In$_5$P$_3$As$_2$ [I$\bar{4}$m2], -1% uniaxial strain along [100] by DFT-PBE → computed energy band gap 0.00 eV; vs experiment: In5P3As2 (alloy, F-43m): band gap 0.93 eV (film, 4 K, photoluminescence)
Fe3PtPd4Ni4 [Pmm2], +1.5% shear strain between [100] and [010] by DFT-PBE → net magnetic moment μ 1.12 μ_B/atom
InGaNSb [P3m1] by RPBE (remark: doubtful) → mean carrier speed at the Fermi energy 4.129 10⁵ m/s
NbAs [I4$_1$md] by WC (remark: doubtful: it includes the strain energy of another functional's geometry) → formation energy -0.73 eV atom⁻¹
PbSnSbF [Amm2] by rev-vdW-DF2 → N(E) within ~0.2 eV of E$_F$ 0.415 states/eV per atom, mean carrier speed at the Fermi energy 6.198 10⁵ m/s
low quartz (SiO$_2$) by rVV10 → volume 12.6 Å3/atom; vs experiment: volume 12.56 Å³/atom (diffraction)
Hf2SiN4 [I-42d] by PET-OMAD-S+D3(BJ) (machine-learned potential) → minimum optical phonon frequency ω$_{min}$ at the Γ point (imaginary modes negative) 97.90 1/cm
TaSnSe$_4$ [P2/m], +3% uniaxial strain along [001] by DFT-r2SCAN → computed energy band gap 0.00 eV